Calculated properties

crystal	symmetry	system	experimental value	method	result
AsCuSe	Pnma, orthorhombic	neutral selenium monovacancy (VSe)	-	DFT-r2SCAN	change in net magnetic moment per vacancy 0.00 Bohr magnetons
CuO2Zr4	Cmcm, orthorhombic	neutral oxygen monovacancy (VO)	-	DFT-r2SCAN	change in net magnetic moment per vacancy 0.00 Bohr magnetons
Nb3Se2	I4/mmm	-	-	r2SCAN+rVV10	volume per atom 19.6 Å³/atom
Cr2W	I4/mmm, tetragonal	(102) surface plane, no spin	-	DFT-r2SCAN	work function φ 4.63 eV
AlAsGa2Te3	Cm, monoclinic	-	-	DFT-r2SCAN	mass density 5.11 g/cm³; decomposition energy (negative if stable) 30 meV/atom; cohesive energy E_c 3.15 eV/atom
ordered AuAlTe1.5Se0.5	C2, monoclinic	-	-	HSE06 with spin-orbit coupling where it matters, averaged at 300 K, over all directions	average hole effective mass (HSE06) 0.36 m_e
Ru2Y5	C2/c, monoclinic	-	-	DFT-r2SCAN	volume per atom 26.1 Å³/atom
Ag8CrS8Sn3Te4	Fmm2, orthorhombic	-	-	r2SCAN+rVV10	volume per atom 26.0 Å³/atom
Mg	P4132	(321) surface	Mg (P63/mmc): mean surface energy 0.79 J/m²	r2SCAN+rVV10	surface energy γ 0.82 J/m2
AsGeY2	Cmcm, orthorhombic	-	-	DFT-r2SCAN	volume per atom 23.9 Å³/atom
AlCa2Cu3Ge4	P-4m2, tetragonal	(112) surface plane	-	RPBE	ΔE_N (RPBE) 0.02 eV
In2K2Te3	C2/m, monoclinic	-	-	r2SCAN+rVV10	incompressibility 21 GPa
r-BS	R-3m	-	-	DFT-HSE06	calculated E_g^dir 4.27 eV
CuC4NH3I	P-1, triclinic	-	-	DFT-r2SCAN	mass density 3.15 g/cm³; decomposition energy (negative if stable) 187 meV/atom; cohesive energy E_c 4.78 eV/atom
Au6Cu2Ga	P42/mnm, tetragonal	(301) surface plane	-	DFT-r2SCAN	work function φ 4.98 eV
CrIr6O36Sc17	P1, triclinic	-	-	DFT-HSE06	calculated VBM–CBM gap 3.34 eV
post-perovskite MgGeO3	Cmcm	interstitial F	-	r2SCAN, against HSE06's band edges	depth of the donor charge transition level from the CBM 1.73 eV; acceptor CTL w.r.t. VBM 3.00 eV; depth ΔE of the deepest defect level from the closer of E_c and E_v 1.73 eV
C3Cr2Ta2	C2/m, monoclinic	-	-	DFT-PBEsol	magnetic moment 0.00 μ_B/atom
MgN2Zr	I41/amd, tetragonal	face: (1 0 0)	-	a search for surface states (r2SCAN)	calculated part of the energy gap E_g taken up by surface states 0.09 eV; calculated energy by which filled surface states extend into the bandgap 0.09 eV; calculated intrusion of empty surface bands into the bulk gap 0.00 eV
Br6K4Mg	R-3c, rhombohedral	-	-	r2SCAN+rVV10	volume per atom 31.7 Å³/atom
Mo3SiTa2	P63/mmc, hexagonal	(10-10) surface plane	-	r2SCAN+rVV10	surface energy γ 2.91 J/m2
CaPd5	P6/mmm, hexagonal	(20-21) surface plane	-	DFT-r2SCAN	work function φ 4.24 eV
PtSr4	Cmce, orthorhombic	-	-	DFT-r2SCAN	modulus of rigidity (G) 10 GPa; modulus of elasticity 24 GPa
Fe3Pt7	C2/m, monoclinic	-	-	DFT-r2SCAN	magnetic moment 1.23 μ_B/atom
H8O8SnSr2	P21/c, monoclinic	-	volume 9.86 Å³/atom (diffraction)	DFT-HSE06	volume per atom 9.9 Å³/atom
Hf2Si2W	P4/mbm, tetragonal	-	-	DFT-r2SCAN	modulus of rigidity (G) 126 GPa; modulus of elasticity 310 GPa
Cu2Ga2Pa	I4/mmm, tetragonal	-	-	r2SCAN-L	volume per atom 16.9 Å³/atom
Ba3YO4	C2/m	-	-	DFT-r2SCAN	magnetic moment 0.00 μ_B/atom
BaSr3Ti4O12	I4mm	-	-	DFT-HSE06	formation enthalpy -3.26 eV/atom
NbO48Sc24Y7	R-3, rhombohedral	-	-	DFT-r2SCAN	mass density 4.24 g/cm³; decomposition energy (negative if stable) 45 meV/atom; cohesive energy E_c 7.13 eV/atom
Cd2SiTe4	I-4, tetragonal	-	-	DFT-r2SCAN	formation enthalpy -0.36 eV/atom
RhSSb	P213, cubic	-	-	HSE06 with spin-orbit coupling where it matters, at 300 K	hole density-of-states effective mass (HSE06) 1.28 m_e